DFT results

Q: What does PET-OMat-S+D3(BJ) (machine-learned potential) give for YSc₂Ga₃N₆ (Cm, #8) (remark: without LO-TO splitting)?
A: The top zone-centre optical mode is 683 cm-1.

Task: estimate the PBE result for Os₃NiSb₃As₅ (Pm, #6) (-2% isotropic strain within the (001) plane).
Answer: a-axis length 5.507 Å, b-axis length 3.108 Å, c 12.94 Å, calculated density 10.27 g/cc, ⟨d_NN⟩ 2.496 Å and shortest As–neighbor distance in the first coordination shell 2.407 Å

Q: What does r2SCAN give for Ti₆ZnAlC₂ (P4/mmm, #123)?
A: The volume is 14.4 A^3/atom.

Task: estimate the rVV10 result for AuO₂ (P4₂/mnm, #136).
Answer: density of states within about 0.2 eV of the Fermi energy 0.329 states/eV per atom

Q: What does PBEsol give for ScAlO₃ (C2/m, #12) (+1.6% isotropic strain within the (001) plane) (remark: without LO-TO splitting)?
A: The top zone-centre optical mode is 766 cm-1.

Q: What does PBE give for an isolated sheet of FeCrO₄ (uniaxially strained in-plane by +3%, normal to a shortest lattice vector, remaining dimensions unchanged)?
A: The magnetic moment is 0.75 μ_B/atom.

Task: estimate the HSEsol result for an isolated sheet of HfTi₂Se₆ (uniaxially strained in-plane by +2.4%, normal to a shortest lattice vector, remaining dimensions unchanged) (remark: doubtful: the step to a band edge, which was taken from another method's bands, may not hold here).
Answer: computed minimum direct energy gap 0.743 eV

Task: estimate the PBE result for YGaO₃ (R32, #155) (same cell size and shape as YAlO₃) (remark: without LO-TO splitting).
Answer: top zone-centre optical mode 659 cm-1

Task: estimate the r²SCAN+SOC result for Al₄ZrC₄ (P3̄m1, #164) (+2% [11̄00] uniaxial strain).
Answer: density of states within about 0.4 eV of the Fermi energy 0.103 states/eV per atom

Task: estimate the PBEsol result for MoNbN2 (P4/mmm).
Answer: calculated density 8.832 g/cc, ⟨d_NN⟩ 2.161 Å, a-axis length 3.071 Å, c 4.323 Å and minimum distance from Mo to any other atom 2.161 Å

Task: estimate the r2SCAN result for CdZnTe2 (Pmn21) (+1% biaxial strain in the (001) plane).
Answer: volume 32.2 A^3/atom

Q: What does PBEsol give for V4GaTe8 (F-43m)?
A: The volume is 24.3 A^3/atom.

In the lab, unstrained Ba2ZnSb2 (Ibam) shows a volume of 35.37 Å³/atom (200 K, diffraction).
Q: What does PET-MAD-S 1.6 (machine-learned potential) give for Ba₂ZnSb₂ (Ibam, #72) (+0.5% isotropic strain within the (001) plane)?
A: The volume is 36.0 A^3/atom.

Experiment gives unstrained BaSiN2 (Cmce) a volume of 15.09 Å³/atom (150 K, diffraction).
Q: What does PET-OMAD-S (machine-learned potential) give for BaSiN₂ (Cmce, #64) (-1% [010] uniaxial strain)?
A: The volume is 14.9 A^3/atom.

Q: What does PBE give for ordered GeS₀.₂₅Se₀.₇₅ (P1̄, #2)?
A: The electron effective mass is 0.24 m₀.

Task: estimate the PBE result for NbMoCN (R3m, #160) (-3% isotropic strain within the (0001) plane).
Answer: volume 10.5 A^3/atom

Q: What does PBE give for ScNbO₄ (P4̄m2, #115)?
A: The a-axis length is 3.515 Å, the c is 5.262 Å, the calculated density is 5.156 g/cc, the ⟨d_NN⟩ is 2.013 Å, the shortest O–neighbor distance in the first coordination shell is 1.974 Å and the longest O–X distance (X = first-shell neighbor) is 2.053 Å.

Task: estimate the vdW-DF-cx result for CdI2-type PtSe₂ (-2% isotropic strain within the (0001) plane).
Answer: density of states within about 0.2 eV of the Fermi energy 0.187 states/eV per atom, strain energy per atom 8.279 meV/atom and mean in-plane normal stress in the tension-positive convention -3.134 GPa

Q: What does PET-OMat-S (machine-learned potential) give for Cr₃Re (P4/mmm, #123)?
A: The volume is 12.6 A^3/atom.

Task: estimate the r2SCAN result for EuAl₂Si₂ (P3̄m1, #164) (+0.5% [0001] uniaxial strain) (remark: doubtful).
Answer: density of states within about 0.2 eV of the Fermi energy 0.522 states/eV per atom and spin polarization ratio near the Fermi energy 78.01 %

Task: estimate the PBEsol result for Fe₄CoPt₂Ni (Amm2, #38) (+3.6% shear deformation between [001] and [010]).
Answer: ⟨d_NN⟩ 2.486 Å, shortest Co–neighbor distance in the first coordination shell 2.416 Å and longest Co–X distance (X = first-shell neighbor) 2.733 Å

Task: estimate the PBEsol result for K2MnS2 (Ibam) (+1.6% uniaxial strain along [100], other dimensions held).
Answer: ⟨d_NN⟩ 2.707 Å, shortest S–neighbor distance in the first coordination shell 2.410 Å and longest S–X distance (X = first-shell neighbor) 2.410 Å

Task: estimate the PBEsol result for MgAlPO5 (P21/c) (+1.12% shear strain between [010] and [001]) (remark: without LO-TO splitting).
Answer: top zone-centre optical mode 1155 cm-1

Q: What does r2SCAN give for SnP₃ (R3̄m, #166)?
A: The density of states within about 0.2 eV of the Fermi energy is 0.214 states/eV per atom.